| crystal | space group | method | remark | V/N [Å^3/atom] | lab value |
|---|---|---|---|---|---|
| monoclinic La2O2(SO4) (lanthanum oxysulphate) | C2/c, monoclinic | rVV10 | - | 14.0 | - |
| alpha-tetraphosphorus trisulfide | - | RPBE | it relaxed far from the starting structure | 47.6 | volume 24.29 Å³/atom (diffraction) |